Fe3Ni3Pt in R3m (-2.4% (0001) biaxial strain) was studied in EAM (force field), where its strain energy equals 14.65 meV atom⁻¹ and its half-trace of the in-plane stress tensor (compression negative) equals -8.931 GPa. Within DFT-PBE, O2Si in I4_1/amd (-1.6% axial strain in the [100] direction) is found to have a strain energy of 3.018 meV atom⁻¹ and a uniaxial stress (+ tensile, − compressive) of -6.599 GPa. Within DFT-r2SCAN, AlO4P in I-4 (-1% (001) biaxial strain) is found to have a lowest zone-center optical phonon frequency (negative if imaginary) of 133.0 cm-1, a mean clamped-ion dielectric constant of 2.110, a long-wavelength index of refraction (isotropic average) of 1.452 and a birefringence Δn (ne − no) of 0.006. In the lab, unstrained AlO4P (P3221) shows an electronic permittivity of 2.32 (in the basal plane, optical value quoted from Weber's handbook). In the lab, unstrained AlO4P (berlinite, P3121) shows a refractive index of 1.524 (at 589 nm). Within PBE0@PBE, GeN4Si2 in P2_1/m (ε = +2.4% along [001], all other strain components zero) is found to have a computed direct gap Eg,dir of 5.497 eV. Au2O3 in Fdd2 (at 2 GPa) was studied in DFT-PBEsol, where its computed direct gap Eg,dir equals 1.226 eV. Within DFT-PBEsol, GeO6Si2 in C222 (+1.2% (001) biaxial strain) is found to have a cell volume per atom of 14.8 Å3/atom. Within DFT-PBEsol, EuO6SrTi2 in Fm-3m is found to have a net magnetic moment μ of 0.68 Bohr magnetons per atom. Within DFT-PBEsol, TiRuTe in F-43m (+1.5% biaxial strain in the (111) plane) is found to have a computed direct gap Eg,dir of 1.045 eV. Within HSE06@PBE, A-type Lu2O3 in P-3m1 is found to have a computed direct gap Eg,dir of 5.473 eV. As measured, Lu2O3 (cubic, Ia-3) has a band gap of 5.8 eV. ceria (CeO2) in Fm-3m (+0.5% (111) biaxial strain) was studied in DFT-PBEsol, where its low-frequency dielectric constant equals 29.6. When unstrained CeO2 (Fm-3m) is measured, the static permittivity is 23 (microwave dielectric resonator). Within PET-MAD-S 1.6 (machine-learned potential), B2NP in R3m is found to have a ΔEf of -0.33 eV per atom. Within DFT-PBEsol, Au5Ca in F-43m (-3% (111) biaxial strain) is found to have a cell volume per atom of 18.6 Å3/atom. Cd2In2O5 in P6_3/mmc was studied in MACE-MPA-0 (machine-learned potential), where its elastic tensor component C44 equals 23.18 GPa, its Voigt-Reuss-Hill Poisson ratio ν_VRH equals 0.398, its longitudinal sound velocity vl (polycrystalline) equals 4.842 km s⁻¹, its vt (polycrystal) equals 1.998 km s⁻¹ and its θD from elastic constants equals 270.9 K. GeS2Sn in P4/mmm was studied in DFT-PBE, where its computed band gap Eg equals 0.00 eV. Mo2N3V in P-6m2 (+1.6% (11-20) biaxial strain) was studied in DFT-PBEsol, where its cell volume per atom equals 9.6 Å3/atom. Within GFN1-xTB (tight binding), B6N5P in R3 is found to have an elastic tensor component C13 of 82.23 GPa, an elastic tensor component C33 of 796.6 GPa, an elastic tensor component C44 of 230.8 GPa, a Voigt-Reuss-Hill Poisson ratio ν_VRH of 0.166, an estimated Vickers hardness (empirical correlation) of 41.27 GPa and a longitudinal sound velocity vl (polycrystalline) of 14.30 km s⁻¹. O5Ta2 in Pmmn (ε = -2.25% along [010], all other strain components zero) was studied in HSE06@PBE, where its computed direct gap Eg,dir equals 4.871 eV. Experiment gives unstrained O5Ta2 (Amm2) a band gap of 4.0 eV (powder, diffuse reflectance). Within revPBE, K2AgTaS4 in Fddd is found to have a hole eff. mass (directional harmonic avg.) of 1.669 m_e. Within DFT-PBE, As2In3P in P3m1 (remark: doubtful) is found to have an elastic tensor component C44 of 22.91 GPa, a Voigt-Reuss-Hill Poisson ratio ν_VRH of 0.295, an estimated Vickers hardness (empirical correlation) of 3.705 GPa, a longitudinal sound velocity vl (polycrystalline) of 4.071 km s⁻¹, a vt (polycrystal) of 2.196 km s⁻¹ and a θD from elastic constants of 238.7 K. Within DFT-PBE, Co3Ir in Cmc2_1 (-0.8% (001) biaxial strain) is found to have a length of lattice vector a of 8.225 Å, a b-axis length of 5.093 Å, a unit cell dimension c of 4.519 Å, a theoretical density of 12.95 g/cm³, a mean nearest-neighbour distance of 2.510 Å and a minimum distance from Co to its nearest neighbors of 2.507 Å. AlGaSb2 in P3m1 was studied in DFT-PBEsol, where its cell volume per atom equals 28.8 Å3/atom. Within DFT (LDA), an isolated sheet of AsBrZr (uniaxial strain of +1.2% in the sheet plane, transverse to the shortest primitive vector) (remark: doubtful) is found to have an EA of 3.76 eV. HfMoN2 in P-6m2 (at 6 GPa) was studied in DFT-PBEsol (remark: without LO-TO splitting), where its highest phonon wavenumber at q = 0 (without LO–TO splitting) equals 575 cm-1. An isolated sheet of S4Sc2Zn was studied in MS2 (remark: doubtful), where its vacuum work function equals 7.01 eV.